compound	space group	case	observed	theory	average volume per atom [Å³/atom]
V₂MoSe₆	P6₃/mmc	-	-	r2SCAN+rVV10	20.6
V₂SiO₆	C2	-	-	r2SCAN+U	12.3
germanium nitride	Pnma	-	-	r2SCAN	11.8
IrSbTe4	P-1	-	-	r2SCAN+rVV10	28.1
FeHfZrS₅	C2/m	-	-	r2SCAN+rVV10	20.4
Ag₂ZnSn	P4/mmm	-	-	r2SCAN+rVV10	18.5
PtSe	R3̄m	NM calculation	-	r2SCAN+rVV10	19.6
MgAl₃O	P4/nmm	-	-	r2SCAN	14.0
LaMg₂TaO₆	P2₁	-	-	r2SCAN	11.8
YNbO₃	P2₁	-	-	r2SCAN	12.6
Al₂O(P₂O₇)	Imm2	-	Al2O(P2O7) (P3121): volume = 12.89 Å³/atom (diffraction)	r2SCAN	19.4
Ti₂Fe₃Sb	P3̄m1	-	-	r2SCAN	14.3